Crystal, Space group, System, experiment, Method, Remark, Computed electronic band gap [eV]
InGaS3, P6_1, uniaxially strained by -1.5% along [0001], unstrained InGaS3 (P61): band gap = 2.73 eV (imaging spectroscopic ellipsometry), HSE06 hybrid DFT, -, 3.3
Co5PtNi2, I4/mmm, -, -, GGA-PBEsol, -, 0.0
ScPd3, Pm-3m, unit cell dimensions taken from CmPd3, -, HSE12s, -, 0.0
C10H2F4O2Te, P-1, -, -, HSE06+D3, -, 3.7
MnAu2Ag6, P-1, uniaxially strained by +2% along [100], -, r2SCAN meta-GGA, -, 0.0
Ag3AsSe3, R3c, -, -, r2SCAN meta-GGA, -, 1.0
Hf3Ti2In3, Immm, +2.4% shear strain between [001] and [100], -, HSEsol+SOC, -, 0.0
ScHSSe, Cmc21, +1% biaxial strain in the (010) plane, -, HSEsol, -, 1.9
C10H12Br2CuN4O2, P-1, pressure: 1 GPa, -, GW (G0W0@r2SCAN), -, 3.2
ZrFeCo4, F-43m, "ε_biax = -3.6% in the (001) plane, all other strains zero", -, PBEsol+DMFT, -, 0.0
Rb2LiInH6, Fm-3m, -, -, HSE06 hybrid DFT, -, 2.1
FeCSi, C2/m, -, -, PBEsol+DMFT, not the ground state, 0.0